When copper germanium selenide (Cm) is calculated with PBEsol+D3(BJ), the density of states within about 0.4 eV of the Fermi level is 0.397 states/eV per atom.

We ran SG4 on Hf3SnSe7Te (P3m1) ((0001) in-plane biaxial strain of +1.6%) (remark: doubtful: the average over energy may be far from the value at the Fermi level itself, and can even change the other way) and found that its density of states within about 0.4 eV of the Fermi level is 0.163 states/eV per atom.

When Co6Sn5Al (Cmmm) (+3.6% biaxial strain parallel to (010), zero out-of-plane strain) is calculated with HSE06, the density of states within about 0.4 eV of the Fermi level is 0.296 states/eV per atom, the spin polarisation near the Fermi level is -5.25 % and the largest spin moment on one atom is 1.305 μB.

When PtAg3Au3In5 (P3m1) is calculated with PBEsol, the density of states within about 0.4 eV of the Fermi level is 0.394 states/eV per atom.

When IrMn (P4/mmm) (+1% biaxial strain in the (001) plane) is calculated with r2SCAN, the density of states within about 0.4 eV of the Fermi level is 1.105 states/eV per atom, the largest spin moment on one atom is 3.512 μB, the orbital moment of the most magnetic element is 0.074 μB, the energy relative to the unstrained cell is 2.069 meV/atom and the mean in-plane stress, positive in tension is 2.187 GPa.

We ran HSE06 on FeCoMn4 (P21/m) (at the lattice parameters of FeCoNi4) and found that its density of states within about 0.4 eV of the Fermi level is 0.293 states/eV per atom, its spin polarisation near the Fermi level is -27.71 % and its largest spin moment on one atom is 3.663 μB.

When Ru3Ir (P3m1) ((0001) in-plane biaxial strain of -1.2%) is calculated with PBEsol, the density of states within about 0.4 eV of the Fermi level is 0.797 states/eV per atom, the energy relative to the unstrained cell is 10.15 meV/atom and the mean in-plane stress, positive in tension is -9.925 GPa.

When CrCu2 (I4/mmm) is calculated with WC, the density of states within about 0.4 eV of the Fermi level is 0.671 states/eV per atom and the largest spin moment on one atom is 2.950 μB.

When NbMoSe4 (Pmmn) is calculated with rev-vdW-DF2, the density of states within about 0.4 eV of the Fermi level is 0.566 states/eV per atom.

When BaTaO3 (Pm-3m) is calculated with MS0, the density of states within about 0.4 eV of the Fermi level is 0.235 states/eV per atom.

We ran LDA on TiPdGe (Pnma) (under 20 GPa) and found that its density of states within about 0.4 eV of the Fermi level is 0.409 states/eV per atom.

We ran revTPSS on Sc5SiSe4S (C2/m) ((001) in-plane biaxial strain of -3%) and found that its density of states within about 0.4 eV of the Fermi level is 0.224 states/eV per atom.

We ran PBEsol on Mn3Sn2 (Pnma) (-2.25% biaxial strain parallel to (001), zero out-of-plane strain) and found that its density of states within about 0.4 eV of the Fermi level is 0.985 states/eV per atom, its spin polarisation near the Fermi level is 4.25 %, its largest spin moment on one atom is 2.205 μB, its energy relative to the unstrained cell is 15.79 meV/atom and its mean in-plane stress, positive in tension is -7.466 GPa. Experiment gives unstrained Mn3Sn2 (Pnma) an ordered moment of 2.3 μB (powder, for Mn, neutron diffraction at low temperature).

We ran r2SCAN on Fe5Ge2 (Ibam) ((001) in-plane biaxial strain of -2%) (remark: doubtful: it relaxed to a cell whose proportions differ from the given one's by over 8%) and found that its density of states within about 0.4 eV of the Fermi level is 0.603 states/eV per atom, its spin polarisation near the Fermi level is -39.03 %, its largest spin moment on one atom is 2.796 μB, its energy relative to the unstrained cell is 8.351 meV/atom and its mean in-plane stress, positive in tension is -4.519 GPa.

We ran HSE12s on Ni2AuCuSn4 (P-3m1) and found that its density of states within about 0.4 eV of the Fermi level is 0.294 states/eV per atom.

We ran PBEsol on Nb6W5Ni (Immm) and found that its density of states within about 0.4 eV of the Fermi level is 0.735 states/eV per atom, its shear modulus (Hill average) is 93.84 GPa, its Young's modulus (Hill average) is 249.0 GPa, its Poisson's ratio (Hill average) is 0.327, its longitudinal speed of sound in a polycrystal is 5.264 km/s and its transverse speed of sound in a polycrystal is 2.672 km/s.

When Ti4Ru2NiAl9 (P4mm) (uniaxial [001] strain of +2%) is calculated with PBEsol, the density of states within about 0.4 eV of the Fermi level is 0.691 states/eV per atom, the energy relative to the unstrained cell is 1.768 meV/atom and the uniaxial stress, positive in tension is 2.229 GPa.

We ran SOGGA on Ba3NiRu2Ir3As6 (F222) (+2.4% biaxial strain in the (100) plane) and found that its density of states within about 0.4 eV of the Fermi level is 0.616 states/eV per atom.

When neptunium disilicide (C2/c) is calculated with PBEsol, the density of states within about 0.4 eV of the Fermi level is 1.821 states/eV per atom and the largest spin moment on one atom is 3.306 μB.

We ran mTASK on Ca2LaIn9 (I4/mmm) (I4/mmm order with 56% unlike pairs) and found that its density of states within about 0.4 eV of the Fermi level is 0.430 states/eV per atom.

When MnFeCd (Pnma) is calculated with r2SCAN, the density of states within about 0.4 eV of the Fermi level is 0.573 states/eV per atom, the spin polarisation near the Fermi level is -47.51 %, the shear modulus (Hill average) is 38.22 GPa, the Young's modulus (Hill average) is 101.2 GPa, the largest spin moment on one atom is 3.922 μB and the Poisson's ratio (Hill average) is 0.324.

We ran PBEsol on MnPd5As (P4/mmm) (moments aligned ↑↑↓) and found that its density of states within about 0.4 eV of the Fermi level is 0.422 states/eV per atom, its spin polarisation near the Fermi level is 11.18 % and its largest spin moment on one atom is 3.997 μB.

When Mn3Pd2Ni (Imma) is calculated with r2SCAN, the density of states within about 0.4 eV of the Fermi level is 0.373 states/eV per atom, the spin polarisation near the Fermi level is -24.74 % and the largest spin moment on one atom is 4.141 μB.

We ran r2SCAN on CoPt4 (I4/mmm) (spins alternating (101) planes) and found that its density of states within about 0.4 eV of the Fermi level is 1.119 states/eV per atom and its largest spin moment on one atom is 2.142 μB.

When La2Cu2O5 (Pbam) ((001) in-plane biaxial strain of -1.2%) is calculated with HSE06, the density of states within about 0.4 eV of the Fermi level is 0.173 states/eV per atom, the energy relative to the unstrained cell is 2.852 meV/atom and the mean in-plane stress, positive in tension is -3.107 GPa.

When IrCu12Ga3 (P4/mmm) (on the lattice of IrNi12Ga3) is calculated with r2SCAN, the density of states within about 0.4 eV of the Fermi level is 0.292 states/eV per atom.

When Sc3Ti5N8 (R-3m) (+2% strain along [1-100], no Poisson relaxation) is calculated with PBEsol, the density of states within about 0.4 eV of the Fermi level is 0.355 states/eV per atom, the energy relative to the unstrained cell is 5.865 meV/atom and the uniaxial stress, positive in tension is 9.595 GPa.

When Sr2NiO2Cl2 (I4/mmm) (spins alternating (001) planes) is calculated with PBEsol, the density of states within about 0.4 eV of the Fermi level is 0.441 states/eV per atom, the largest spin moment on one atom is 0.345 μB and the energy relative to the ferromagnetic start is 5.93 meV per Ni atom.

We ran LDA on Ca3Ni7SiGe (R-3m) (R-3m-ordered, unlike-pair fraction 100%) and found that its density of states within about 0.4 eV of the Fermi level is 0.596 states/eV per atom.

When Ti3W3CN5 (P3m1) is calculated with r2SCAN+rVV10, the density of states within about 0.4 eV of the Fermi level is 0.429 states/eV per atom.

When niobium(IV) selenide (P63/mmc) (uniaxial [1-100] strain of +1.5%) is calculated with MVS, the density of states within about 0.4 eV of the Fermi level is 0.604 states/eV per atom.

We ran optB88-vdW on HfTi2PdNi3P4 (Pm) ((001) in-plane biaxial strain of -1%) and found that its density of states within about 0.4 eV of the Fermi level is 0.373 states/eV per atom.